GGA-PBE run on rocksalt lutetium nitride finished: formation energy from the elements = -1.74 eV atom⁻¹; vs lab value: formation enthalpy = -339 kJ/mol (rock salt)
revTPSS run on hexagonal pentatitanium trisilicide [No. 193] finished: net magnetization = 0.00 μB per atom
HSE06+D3 run on smithsonite (zinc carbonate) [No. 167] finished: theoretical energy band gap = 5.87 eV
r2SCANh run on cubic LiCu3TiS4 [No. 215] finished: theoretical smallest direct gap = 2.84 eV
LAK run on CsCl-type YIr finished: cell parameter a = 3.475 angstrom; vs lab value: a = 3.4 Å
r2SCAN+rVV10 run on tetragonal perovskite barium titanate finished: cohesion energy = 6.63 eV atom⁻¹
revTPSS run on pyrochlore neodymium zirconate finished: V/N = 13.9 A^3/atom; vs lab value: volume = 13.86 Å³/atom (diffraction)
r²SCAN run on monoclinic strontium gallate [No. 14], geometry optimized at the r²SCAN-D4 level (remark: of the electrons alone, at long wavelengths) finished: RI = 1.78, birefringence magnitude = 0.0391
BEEF-vdW run on cubic CeRu4P12 [No. 204] finished: V/N = 15.6 A^3/atom
r2SCAN+U with independent particles and HSE06's gap, where absorption reaches 1 per μm run on ferberite (iron tungstate) [No. 13], structure optimized with r2SCAN+U finished: theoretical optical bandgap (E_g^opt) = 2.45 eV
r2SCAN+D3 run on cubic potassium tetracyanomercurate [No. 227] finished: V/N = 23.5 A^3/atom; vs lab value: volume = 23.61 Å³/atom (diffraction)
SCAN run on 2H-tin disulfide finished: cell parameter a = 3.670 angstrom, c = 6.161 angstrom; vs lab value: a = 3.639, c = 5.868 Å (berndtite C6)
r2SCAN0 run on tetragonal RbPb2Br5 [No. 140] finished: theoretical smallest direct gap = 5.02 eV; vs lab value: optical gap = 3.51 eV (tetragonal layered, powder, optical absorption spectroscopy)
LAK run on hcp thulium [No. 194] (remark: 4f moments left out) finished: spin moment of thulium = 0.37 μ_B; vs lab value: ordered moment = 7 μB (hexagonal, for Tm, neutron diffraction)
r2SCAN+rVV10 run on Na2CdGe2S6 [Cc] finished: cell parameter a = 7.239 angstrom, unit-cell edge length b = 12.622 angstrom, c = 11.560 angstrom, lattice parameter β = 98.57 degrees
vdW-DF3-opt2 run on tetragonal KAg2SbS4 [No. 121] finished: cell parameter a = 6.860 angstrom, c = 8.436 angstrom; vs lab value: a = 6.886, c = 8.438 Å (diffraction)
LAK run on ThSi2-type uranium disilicide finished: V/N = 19.1 A^3/atom; vs lab value: volume = 18.14 Å³/atom (diffraction)
rev-vdW-DF2 run on tetragonal Na2Ti2As2O [No. 139] finished: longitudinal acoustic velocity (v_L) = 5.18 km/s, shear sound velocity = 2.77 km/s, Debye temp. = 349 K
HSE06+D3 run on Mn3O4 [I41/amd] (remark: D3 may have made this false) finished: spin moment of manganese = 4.03 μ_B; vs lab value: ordered moment = 4.34 μB (hausmannite, for Mn, 4.7 K, tetrahedral A site)
r²SCAN run on C40 VSi2 [P6422] finished: formation energy from the elements = -0.47 eV atom⁻¹; vs lab value: formation enthalpy = -122 kJ/mol (298 K, Knudsen effusion mass spectrometry)
vdW-DF3-opt2 run on FeSi-type PdGa finished: V/N = 14.9 A^3/atom; vs lab value: volume = 14.68 Å³/atom (295 K, diffraction)
r2SCAN+rVV10 run on rhombohedral scandium chloride [No. 148] finished: formation energy from the elements = -2.51 eV atom⁻¹; vs lab value: formation enthalpy = -925.1 kJ/mol, or -2.397 eV/atom (298 K)
MS2 run on tetragonal Ag3CuS2 [No. 141] finished: V/N = 17.6 A^3/atom; vs lab value: volume = 18.41 Å³/atom (diffraction)
GGA-PBE run on cubic silver molybdate [No. 227] (remark: without LO-TO splitting) finished: highest phonon wavenumber at q = 0 (without LO–TO splitting) = 832 cm-1; vs lab value: highest zone-centre phonon = 873 cm⁻¹ (powder, micro-Raman)
GGA-PBE run on cubanite (CuFe2S3) [No. 62] finished: cell parameter a = 6.250 angstrom, unit-cell edge length b = 10.941 angstrom, c = 6.338 angstrom; vs lab value: a = 6.459, b = 11.104, c = 6.22 Å (orthorhombic cubanite, single crystal, 300 K, Pcmn setting, single-crystal X-ray diffraction, on the paper's own axes)
rVV10 run on B2 IrAl [No. 221] finished: formation energy from the elements = -0.90 eV atom⁻¹; vs lab value: formation enthalpy = -185.5 kJ/mol, or -0.9613 eV/atom (powder, direct synthesis calorimetry)
revPBE run on orthorhombic lead chloride finished: cell parameter a = 7.725 angstrom, unit-cell edge length b = 4.465 angstrom, c = 15.082 angstrom; vs lab value: a = 7.608, b = 4.525, c = 9.03 Å (diffraction, on the paper's own axes)
r2SCAN+D4 run on trigonal Pd2In3 [No. 164] finished: V/N = 19.8 A^3/atom
r2SCAN+rVV10 run on beta-GaS [P63/mmc] (remark: of the electrons alone, at long wavelengths) finished: RI = 2.43, birefringence magnitude = 0.317; vs lab value: refractive index = 2.715 (at 633 nm)
HSE run on orthorhombic gadolinium monosilicide [No. 62] finished: cell parameter a = 7.987 angstrom, unit-cell edge length b = 3.869 angstrom, c = 5.767 angstrom; vs lab value: a = 7.973, b = 3.858, c = 5.753 Å (diffraction, on the paper's own axes)
vdW-DF2 run on MAX-phase chromium aluminum carbide (remark: in its own antiferromagnetic order) finished: net magnetization = 0.00 μB per atom
HSE run on rock-salt CaSe [Fm-3m], on the r2SCAN+rVV10 structure finished: theoretical smallest direct gap = 4.01 eV; vs lab value: smallest direct gap = 4.9 eV (at an unstated temperature)